First-principles data

formula; space group; case; measured; theory; remark; theoretical band gap [eV]
Cd3HgTe4; No. 215; -; Cd0.75Hg0.25Te (alloy, F-43m): optical gap 1.03 eV (film, electrodeposited, annealed at 300 C, optical absorption); HSE06; -; 1.12
HfO8Sr6; No. 225; -; -; r2SCAN0; -; 6.15
CaCdSb2; No. 62; -; -; HSE06 with spin-orbit coupling; -; 0.00
Li2MgF4; P4122; -; -; r²SCAN; -; 8.72
Ca2Ge3O8; No. 12; -; -; DD-RSH-CAM with spin-orbit coupling; -; 6.86
schiavinatoite (BNbO4); -; -; -; r2SCAN+rVV10; -; 3.16
GaInS3; No. 36; -; GaInS3 (P61): band gap 2.73 eV (imaging spectroscopic ellipsometry); optB86b-vdW; -; 1.58
Bi6O8S; C2/m; -; -; HSE06; -; 1.01
CsBa2Ta3O10; P4/mmm; -; -; HSE06; -; 3.41
alpha-NaO3V; -; -; band gap 3.1 eV (powder, 295 K, diffuse reflectance); TASK; -; 4.01
I4Na2Pb; No. 65; -; -; HSE06; -; 3.57
BCsF4; No. 62; -; -; G0W0 with spin-orbit coupling; -; 13.09
B9MgN; No. 166; -; -; HSE06; -; 2.37
AlIn26P27; No. 216; -; -; DD-r2SCANH with spin-orbit coupling; -; 1.64
AgCu8Ge3Hg4S8Te8; No. 44; -; -; r²SCAN; -; 0.00
AlBCu2S4; No. 82; -; -; an optimally tuned hybrid with spin-orbit coupling; -; 3.26
CaN6Pr2Ta2; No. 139; -; -; r²SCAN; 4f levels left out; 0.20
NaCu23Ta8Se32; P-42m; -; -; r2SCANh; -; 2.42
Y5SiTe4; C2/m; -; -; r2SCAN+rVV10; -; 0.00
LiVP4O12·6H2O; No. 15; -; -; HSE06; -; 4.21
pyrochlore Hf2O7Y2; -; start: r²SCAN; -; GW (G₀W₀@r2SCAN); -; 5.40
MoO33Pb27Ti2; No. 1; -; -; r2SCAN+rVV10; -; 0.00
Cd8STe7; No. 216; -; -; r2SCAN+rVV10; -; 0.87
VSbO4; Pnna; -; -; r²SCAN; -; 1.62